First-principles data

| Formula | Space group | Theory | Volume [Å³/atom] | experiment |
|---|---|---|---|---|
| Ba16GaZr3O24 | P1, no. 1 | r²SCAN0 | 18 | - |
| delafossite AgAlO2 | R-3m, no. 166 | r²SCAN+rVV10 | 11 | AgAlO2 (P63/mmc): volume 11.09 Å³/atom (diffraction) |
| CsZr9Se12 | P-62m, no. 189 | r2SCAN | 26 | - |
| CsTlTe | P21/m, no. 11 | r2SCAN | 45 | - |
| Mg3Pt6Ga2Sb | I4/mmm | r2SCAN | 17 | - |
| HoZnAsO | R-3m, no. 166 | HSE06 | 17 | - |
| NaCu3S2 | I-42d | r²SCAN+rVV10 | 17 | - |
| Ti4Os2O | Fd-3m, no. 227 | r2SCAN | 14 | - |